GFN1-xTB (tight binding) run on hexagonal close-packed tin finished: bulk modulus = 186 GPa; vs experimental value: Sn (I41/amd): bulk modulus = 53 GPa
EAM (force field) run on TiMoCoAl in Pmmm (remark: doubtful: it relaxed to a cell whose proportions differ from the given one's by over 8%) finished: bulk modulus = 117 GPa
r²SCAN run on hexagonal niobium disilicide finished: bulk modulus = 184 GPa; vs experimental value: bulk modulus = 191.5 GPa (single crystal, resonant ultrasound spectroscopy)
SevenNet-0 (machine-learned potential) run on Ba2SnRuO6 in P4/mmm, #123 finished: bulk modulus = 138 GPa
PET-MAD-S 1.6 (machine-learned potential) run on Hf4AlN3 in P63/mmc finished: bulk modulus = 179 GPa
MS2 run on CsCl-type rubidium iodide finished: bulk modulus = 13 GPa; vs experimental value: bulk modulus = 13.7 GPa (extrapolated to zero pressure, where this structure is unstable, at 300 K, by x-ray diffraction under compression, on a polycrystal)
PET-OMat-S (machine-learned potential) run on Pr2NiTiO6 in Fm-3m, #225 finished: bulk modulus = 172 GPa
EAM (force field) run on Ta3W4Ag in Pm, #6 finished: bulk modulus = 229 GPa
r²SCAN run on L21 VMn2Si (remark: doubtful) finished: bulk modulus = 105 GPa
GGA-PBE run on inverse Heusler Mn2CoSi in F-43m, #216 finished: bulk modulus = 216 GPa
PET-OMat-S+D3(BJ) (machine-learned potential) run on InGaS2 in P-6m2 finished: bulk modulus = 32 GPa
PET-MAD-S 1.6 (machine-learned potential) run on Y2ScGaN4 in P2/m finished: bulk modulus = 171 GPa